Compound, Space group, Case, Method, Remark, Result, measured
C₅N₄, "R3c, no. 161", -, r2SCAN+rVV10, -, formation energy 0.74 eV/atom, -
Ca₄MnO₅, "C2/m, no. 12", (312̄) face, r2SCAN meta-GGA, "on (31−2), next to Mn and O", energy of H2's fragments side by side in r2SCAN 0.07 eV, -
GdTa₃O₉, "P2₁/m, no. 11", -, r2SCAN meta-GGA, -, calculated band gap 3.85 eV, -
Tl3Ca4O9, C2/m, -, r2SCAN+rVV10, -, volume 13.8 Å³/atom, -
SrNiIr, Imma, -, r2SCAN meta-GGA, -, density 10.50 g/cm³; energy above competing phases 58 meV/atom; cohesive energy 4.71 eV/atom; states at Fermi level 0.57 per eV per atom, -
CaFeO(AsO4), P-1, -, r2SCAN+U, -, volume 12.1 Å³/atom, -
CuMg₂InSe₄, "Cm, no. 8", -, r2SCAN+rVV10, -, volume 25.1 Å³/atom, -
CaSnO₃, "C2/m, no. 12", -, HSE06 hybrid DFT, -, calculated least direct gap 4.53 eV, -
Hg₂GeTe₄, "I4̄, no. 82", -, r2SCAN meta-GGA, -, shear modulus 15 GPa; Young's modulus 38 GPa, -
Ni₃Ga₇, "Im3̄m, no. 229", -, r2SCAN meta-GGA, -, calculated band gap 0.00 eV, -
BaSnS2, P21/c, (210) surface, r2SCAN meta-GGA, -, surface energy 0.38 J/m2, -
PrMg2Ni8Pd, R-3m, (10-14) surface, r2SCAN meta-GGA, -, work function 3.95 eV, -
LaAgSb2, P4/nmm, -, r2SCAN+rVV10, -, bulk modulus 69 GPa, "bulk modulus 67.5 GPa (tetragonal ZrCuSiAs-type, powder, 300 K, synchrotron XRD under pressure)"
BaSnO₃, "C2/c, no. 15", -, r2SCAN meta-GGA, -, "electronic permittivity 3.23; lowest optical vibration at Γ 62 cm⁻¹; highest vibration at Γ, with the longitudinal shift 760 cm⁻¹", "BaSnO3 (Pm-3m): electronic permittivity 3.3 (single crystal, 298 K, flux-grown)"
MnAl₂, "P4/mmm, no. 123", (001) face, r2SCAN meta-GGA, -, work function 4.18 eV, -
AgIn₄AlSe₈, "P4̄2m, no. 111", -, r2SCAN+rVV10, -, density 5.25 g/cm³; energy above competing phases 10 meV/atom; cohesive energy 3.46 eV/atom, -